DFT results

crystal	space group	system	functional	remark	result	expt.
wurtzite AlAs	P63mc	P substituting for As, 1 in 18	GGA-PBE	-	calculated widest gap near the Fermi level 1.835 eV; calculated gap between filled and empty levels 1.835 eV	undoped AlAs (F-43m): band gap 2.16 eV (298 K)
ZnI2O6	P3	neutral Li interstitial, 27-atom cell	PBE+D3(BJ)	-	calculated widest gap near the Fermi level 2.843 eV; calculated gap between filled and empty levels 0.000 eV	undoped ZnI2O6 (P21): optical gap 3.9 eV (at room temperature, by optical absorption)
AlScY2N4	P2/m	neutral Al-on-Y antisite (site 2 of 2), 32-atom cell	GGA-PBEsol	-	calculated widest gap near the Fermi level 0.401 eV; calculated gap between filled and empty levels 0.401 eV	-
GeSi3O8	Cmmm	P substituting for O (site 1 of 3), 1 in 16	HSE	-	calculated widest gap near the Fermi level 2.378 eV; calculated gap between filled and empty levels 2.378 eV; net spin moment of the cell 1 μB; largest spin moment on one atom 0.431 μB	-
Li3PO4	P-43n	-	GGA-PBEsol	-	calculated widest gap near the Fermi level 5.534 eV; calculated gap between filled and empty levels 5.534 eV	Li3PO4 (Pnma): optical gap 8.16 eV (single crystal, 293 K, optical absorption edge at K = 100 cm-1)
Sb2SeTe2	R3m	-	HSE	-	calculated widest gap near the Fermi level 0.455 eV; calculated gap between filled and empty levels 0.455 eV	Sb2SeTe2 (R-3m): band gap 0.34 eV (296 K, optical transmission)
Ge3STe2	Cm	neutral vacancy on the Te sublattice (site 2 of 2), 24-atom cell	HSE06@PBE	-	calculated widest gap near the Fermi level 0.639 eV; calculated gap between filled and empty levels 0.639 eV	-
wurtzite CdSe	-	I replacing Se, 25% I	HSE	-	calculated widest gap near the Fermi level 0.767 eV; calculated gap between filled and empty levels 0.000 eV	undoped CdSe (P63mc): band gap 1.7 eV (bulk)
ordered Ga0.25Al0.75N	Cm	neutral vacancy on the Ga sublattice, under -2.25% of biaxial strain in the (001) plane ({10-11} on the underlying hexagonal axes), 32-atom cell	GGA-PBEsol	doubtful: the moment doesn't fit the electron count, so bands are partly filled on this k-mesh	calculated widest gap near the Fermi level 2.376 eV; calculated gap between filled and empty levels 0.000 eV	Ga0.25Al0.75N (alloy, P63mc): band gap 5.2 eV (film, doped, 295 K, photoluminescence)
ordered Ge2.5Si0.5N4	I-4	O replacing N (next to 2 Ge and 1 Si), 12.5% O	PBE+D3	-	calculated widest gap near the Fermi level 0.832 eV; calculated gap between filled and empty levels 0.000 eV	-
AlScO3 perovskite	-	Hf replacing Sc, 25% Hf	HSE	-	calculated widest gap near the Fermi level 6.145 eV; calculated gap between filled and empty levels 0.000 eV	-
2H-MoS2	P63/mmc	Nb replacing Mo, under +1% of biaxial strain in the (0001) plane, 12.5% Nb	PBE+D3(BJ)	-	calculated widest gap near the Fermi level 0.526 eV; calculated gap between filled and empty levels 0.000 eV	-
GeSi2N4	P21/m	Al replacing Ge, 1 in 4	revPBE+D3	-	calculated widest gap near the Fermi level 3.793 eV; calculated gap between filled and empty levels 0.000 eV	-
WMo3Te8	P-6m2	V substituting for Mo (site 2 of 2), 1 in 9	GGA-PBE	doubtful: the moment doesn't fit the electron count, so bands are partly filled on this k-mesh	calculated widest gap near the Fermi level 0.489 eV; calculated gap between filled and empty levels 0.000 eV	-
ZrHfSi2O8	I-4	Ge replacing Si (site 1 of 2), 1 in 4	HSE06@PBE	-	calculated widest gap near the Fermi level 6.322 eV; calculated gap between filled and empty levels 6.322 eV	-
SiSSe	P1	P replacing Se (site 1 of 4), 25% P	GGA-PBE	-	calculated widest gap near the Fermi level 1.459 eV; calculated gap between filled and empty levels 0.415 eV	-
AlGaO3	P21	N replacing O (next to 1 Al and 2 Ga), 16.7% N	r2SCAN+rVV10	-	calculated widest gap near the Fermi level 2.164 eV; calculated gap between filled and empty levels 1.514 eV	AlGaO3 (alloy, R-3c): band gap 6.45 eV (film, XPS energy-loss onset)
K2TaNbO6	P4/mmm	neutral Nb-on-Ta antisite, 40-atom cell	GGA-PBEsol	-	calculated widest gap near the Fermi level 1.561 eV; calculated gap between filled and empty levels 1.561 eV	undoped KTa0.5Nb0.5O3 (alloy): band gap 3.6 eV
ordered Hf0.5Ti0.5O2	P21	neutral O self-interstitial, 24-atom cell	HSE	-	calculated widest gap near the Fermi level 4.008 eV; calculated gap between filled and empty levels 4.008 eV	Hf0.5Ti0.5O2 (orthorhombic, Pbcn): optical gap 3.42 eV (film, annealed, indirect allowed transition, XPS Hf:Ti 0.38:0.62, optical absorption)
kochkarite (PbBi4Te7)	P-3m1	neutral Te vacancy (site 3 of 4), 36-atom cell	HSE06@PBE	-	calculated widest gap near the Fermi level 0.564 eV; calculated gap between filled and empty levels 0.564 eV	undoped PbBi4Te7 (P-3m1): band gap 0.2 eV
Mg3Zn5O8	Imm2	-	HSE06@PBE	-	calculated widest gap near the Fermi level 3.326 eV; calculated gap between filled and empty levels 3.326 eV	-
SiO2	Fddd	neutral vacancy on the Si sublattice, 36-atom cell	HSE06@PBE	-	calculated widest gap near the Fermi level 3.713 eV; calculated gap between filled and empty levels 1.502 eV; net spin moment of the cell 4 μB; largest spin moment on one atom 0.588 μB	undoped SiO2 (amorphous, fused silica): band gap 9.0 eV (298 K)
Mg2SrAs2	P-3m1	under -3% of biaxial strain in the (0001) plane (on the ordered crystal's own axes)	PBE+D3(BJ)	-	calculated widest gap near the Fermi level 1.311 eV; calculated gap between filled and empty levels 1.311 eV	-
Ge4P2BrCl	-	C replacing P (site 1 of 2) in a sheet, 25% C	GGA-PBEsol	-	calculated widest gap near the Fermi level 0.847 eV; calculated gap between filled and empty levels 0.000 eV	-